rhombohedral KO3I in R3m by hybrid DFT (HSE06) -> calculated Eg (direct) 3.572 eV [measured: KO3I (P1): optical gap 4.02 eV (single crystal, 298 K, optical absorption edge)]
C₂HgN₂O₂ in Cmce, No. 64, at p = 4.5 GPa by CAM-B3LYP -> calculated Eg (direct) 7.925 eV [measured: C2HgN2O2 (Cmce) at ambient pressure: optical gap 4.4 eV (optical measurement)]
F₆HgMo in R3̄m, No. 166 by DFT (PBEsol) -> calculated Eg (direct) 0.608 eV
Hg₂Mg₂SSe₃ in P3m1, No. 156 by hybrid DFT (HSE06) -> calculated Eg (direct) 1.248 eV
CoRh₃S₄Sb₄ in R3, No. 146, lattice fixed to that of CoRh₃As₄S₄ by hybrid DFT (HSE06) -> calculated Eg (direct) 1.828 eV, hole conductivity effective mass (directional harmonic mean) 0.327 m₀
BaCuSb in P6₃/mmc, No. 194 by hybrid DFT (HSE06) -> calculated Eg (direct) 0.640 eV
Ga₄SSe₃ in P6₃mc, No. 186, at p = 4.5 GPa by DFT-LDA -> calculated Eg (direct) 1.004 eV
C₁₄H₁₀N₄O₄ in P1̄, No. 2, at p = 0.5 GPa by DSH -> calculated Eg (direct) 6.625 eV
GeO2 in C2/m, +1% uniaxial strain along [001] by DD-RSH-CAM+SOC -> calculated Eg (direct) 9.422 eV [measured: unstrained GeO2 (rutile, P42/mnm): band gap 4.6 eV]
F₅Hg₂K in Immm, No. 71 by hybrid DFT (HSE06) -> calculated Eg (direct) 3.780 eV
Ga6Al2Se5S3 in P3m1, +3% biaxial strain in the (0001) plane by HSE06+D3 -> calculated Eg (direct) 1.691 eV, hole conductivity effective mass (directional harmonic mean) 0.626 m₀, E_strain 16.00 meV atom⁻¹, mean in-plane stress σ∥ (positive = tensile) 3.471 GPa
Cd₂Hg₃S₂Te₃ in Cm, No. 8 by hybrid DFT (HSE06) -> calculated Eg (direct) 0.236 eV
Mg3Cd2Zn3O8 in Cm, at 12 GPa by HSE06@PBE -> calculated Eg (direct) 2.101 eV
F₅LuSr in Immm, No. 71, lattice fixed to that of SrScF₅ by DFT (r2SCAN) -> calculated Eg (direct) 5.915 eV
Ge₆O₈Si in F4̄3m, No. 216 by DFT (PBEsol) -> calculated Eg (direct) 2.471 eV
Al₃GaMg₂O₈ in R3m, No. 160 by DD-RSH-CAM -> calculated Eg (direct) 7.504 eV